Calculated properties

With PBEsol, we obtain for SrMnZnAs (P4/nmm) a bulk elastic modulus of 57 GPa.

With PBEsol+DMFT, we obtain for BaCoS2O8 (R-3) a largest persistent d-electron local moment in the paramagnet of 2.880 Bohr magnetons and a largest instantaneous d-electron local moment of 2.902 Bohr magnetons.

Calculations on Y3NiCd2 (P-3m1) with rev-vdW-DF2 yield a mean density of states in a window of roughly ±0.2 eV centred on E_F of 0.679 states/eV per atom.

With HSE06, we obtain for AlAs6In6P (R3m) a calculated E_g^dir of 0.755 eV.

In experiments on Fe3Ge (Fm-3m), the saturation moment per atom is 1.323 μB (saturation magnetisation). Calculations on Fe3Ge (Fm-3m) with BEEF-vdW yield a magnetization M of 1.3 μ_B/atom.

As measured, unstrained Bi4Se3 (R-3m) has a volume of 30.08 Å³/atom (diffraction). Calculations on laitakarite (Bi4Se3) (uniaxially strained by +1.2% along [0001]) with PET-OMat-S+D3(BJ) (machine-learned potential) yield a cell volume per atom of 30 Å3/atom.

With MACE-MPA-0 (machine-learned potential), we obtain for CoFe3Ni4 (C2/m) a bulk elastic modulus of 192 GPa.

Calculations on Ba2FeRuSe6 (Fm-3m) with r2SCAN (remark: doubtful) yield an E_form of -0.9 eV per atom.

Calculations on AuF5Mg (P-1) with r2SCAN yield an E_form of -2.3 eV per atom.

Calculations on Fe2MnPd2Pt (P4mm) (fixed MnFe2PtNi2 cell) with HSE06 yield a mean density of states in a window of roughly ±0.4 eV centred on E_F of 0.354 states/eV per atom and a maximum spin magnetic moment on a single atom of 4.099 Bohr magnetons.

Calculations on CaNb2O8Zr (I-4m2) with PBEsol yield a cell volume per atom of 14 Å3/atom.

With HISS+SOC, we obtain for InNi2PdSb (P3m1) a mean density of states in a window of roughly ±0.2 eV centred on E_F of 0.354 states/eV per atom.

Calculations on Cu3Au-type Cu3Pt (biaxially strained by +1% in the (110) plane) with EAM (force field) yield a cell volume per atom of 12 Å3/atom.

Calculations on IrRu3Zr2 (R-3m) with rMS-RPBEl (remark: doubtful: the average over energy may be far from the value at the Fermi level itself, and can even change the other way) yield a mean density of states in a window of roughly ±0.2 eV centred on E_F of 1.096 states/eV per atom.

Calculations on AuCo2Sn (P4/mmm) with MACE-MPA-0 (machine-learned potential) yield an elastic tensor component C44 of 83.77 GPa, a Voigt-Reuss-Hill Poisson ratio ν_VRH of 0.346, an isotropic aggregate V_P of 3.959 km/s, an aggregate shear-wave velocity V_S of 1.922 km/s and an elastic Debye temperature θ_D of 262.4 K.

With r2SCAN, we obtain for AgCa4N2Sn (Amm2) an E_form of -0.8 eV per atom.